DFT results

Q: What does GAM give for tetragonal BaO2 [No. 139] (ε_[100] = -3%, uniaxial)?
A: The strain energy Es is 5.336 meV atom⁻¹ and the uniaxial stress (+ tensile, − compressive) is -3.093 GPa.

Q: What does MS1 give for Sc3O [No. 167]?
A: The density of states within about 0.2 eV of the Fermi energy is 1.038 states/eV per atom.

Task: estimate the PET-MAD-S 1.6 (machine-learned potential) result for BeZn4S4Te [No. 160] (ε_[11-20] = -3.6%, uniaxial).
Answer: volume per atom 20 Å³/atom

Task: estimate the DFT-PBEsol result for Pt3In [No. 139] (remark: without LO-TO splitting).
Answer: maximum zone-center phonon frequency (no LO-TO splitting) 186 cm^-1

Task: estimate the r²SCAN+D3(BJ) result for BiAsTe3 [Cm].
Answer: ΔEf -0.1 eV atom⁻¹

Task: estimate the PET-OMAD-S (machine-learned potential) result for LaVO4 [No. 50].
Answer: volume per atom 14 Å³/atom
When LaVO4 (P21/c) is measured, the volume is 13.90 Å³/atom (293 K, diffraction).

Task: estimate the WC result for BaFe2PAs [No. 107] ([100] axis strained by +1.5%, remaining dimensions unchanged).
Answer: calculated Eg 0.0 eV

Task: estimate the hybrid DFT (HSE06) result for Ta3Mo3Sb2 [R32] (on the lattice of V3Mo3Sb2).
Answer: density of states within about 0.2 eV of the Fermi energy 0.347 states/eV per atom

Q: What does DFT-PBEsol give for Lu7InO12 [No. 6] (in the unit cell of Sc7InO12)?
A: The lowest ω_opt(Γ) (< 0 if imaginary) is 69.89 cm^-1, the average electronic part of the relative permittivity is 5.235 and the long-wavelength refractive index n∞ averaged over polarisation directions is 2.288.

Q: What does DFT-PBEsol give for Ru4Zn2AlGe [No. 123]?
A: The lowest ω_opt(Γ) (< 0 if imaginary) is 68.06 cm^-1, the basal-plane resistivity due to electron-phonon scattering at room temperature is 12.77 uOhm cm, the phonon-limited resistivity along the c axis at room temperature is 14.87 uOhm cm, the EPC constant λ is 0.471 and the mean free path of electrons at room temperature is 4.497 nm.

Q: What does DFT-PBEsol give for Ag2B2Te2SSe [C2]?
A: The electron band mass is 0.23 m₀.

Q: What does DFT (r2SCAN) give for MnFe2Pt3 [No. 123] (remark: not the ground state)?
A: The magnetic moment is 2.0 μ_B/atom.

Task: estimate the DFT-PBEsol result for Sc3InN4 [No. 221] (pressure: 1.5 GPa).
Answer: calculated smallest direct gap 0.643 eV

Q: What does DFT (r2SCAN) give for LuO2 [P-1]?
A: The calculated Eg is 0.0 eV.

Q: What does vdW-DF2 give for AuPS2 [No. 6]?
A: The electron band mass is 0.40 m₀.

Task: estimate the vdW-DF3-opt2 result for Ta3NbSe8 [No. 160] (remark: doubtful: the cell and its end members may not have kept one structure).
Answer: mixing energy relative to TaSe2 and NbSe2 in the R3m structure -1.775 meV atom⁻¹

Q: What does DFT-PBEsol give for InB2AlN4 [No. 82]?
A: The volume per atom is 9 Å³/atom.

Task: estimate the DFT-PBEsol result for Al4AsSb3 [No. 156].
Answer: ΔEf -0.2 eV atom⁻¹

Q: What does DFT (LDA) give for LiCaCoH6 [No. 216] (biaxial ε∥ = +2%, (110) plane)?
A: The calculated smallest direct gap is 1.825 eV.

Q: What does DFT-PBEsol give for AgCuAl2S4 [I-42m]?
A: The bulk elastic modulus is 84 GPa.

Q: What does PET-OMAD-S (machine-learned potential) give for Hf2V2C3N [No. 47]?
A: The bulk elastic modulus is 262 GPa.

Task: estimate the DFT (r2SCAN) result for TaVIr2O8 [No. 71] (biaxial ε∥ = +0.5%, (001) plane).
Answer: cell length a 6.216 angstrom, b lattice parameter 6.478 angstrom, lattice constant c 6.489 angstrom, density 9.461 g/cm^3, nearest-neighbor distance averaged over all atoms 1.977 angstrom and shortest center-to-vertex distance in the Ir coordination polyhedron 1.994 angstrom

Task: estimate the hybrid DFT (HSE06) result for Al2In2N2PAs [Pmm2].
Answer: density of states within about 0.4 eV of the Fermi energy 0.084 states/eV per atom, highest zone-center phonon frequency of the computed cell 570.9 cm^-1 and mixing energy relative to In4N2PAs and Al4N2PAs in the Pmm2 structure 17.70 meV atom⁻¹

Q: What does DFT-PBEsol give for Hg3MgSSe3 [No. 6]?
A: The bulk elastic modulus is 51 GPa.

Q: What does DFT (LDA) give for Zn2Sn2SSe2Te [No. 25]?
A: The density of states within about 0.2 eV of the Fermi energy is 0.261 states/eV per atom.

Task: estimate the hybrid DFT (HSE06) result for CuBS2 [No. 122].
Answer: calculated Eg 2.8 eV
As measured, CuBS2 (I-42d) has an optical gap of 3.61 eV (at an unstated temperature, by diffuse reflectance, on a powder).

Q: What does r²SCAN+D3(BJ)-ATM give for Sn2HfS3Se3 [P3m1]?
A: The hole eff. mass (directional harmonic avg.) is 0.347 m₀.

Q: What does DFT (r2SCAN) give for BaInAu2Zn [No. 119]?
A: The ρλ figure of merit for c-axis transport is 24.38 10⁻¹⁶ Ω m².

Q: What does DFT (LDA) give for HfMnCoRh [No. 216]?
A: The magnetic moment is 1.2 μ_B/atom.

Q: What does DFT (r2SCAN) give for TaNbPt2Zn8 [C2/m]?
A: The ΔEf is -0.1 eV atom⁻¹.

Task: estimate the TM result for TiNbCoSi2 [No. 119] (pressure: 2.5 GPa).
Answer: magnetic moment 0.4 μ_B/atom

Q: What does hybrid DFT (HSE06) give for Fe2AlV [No. 65]?
A: The calculated Eg is 0.0 eV.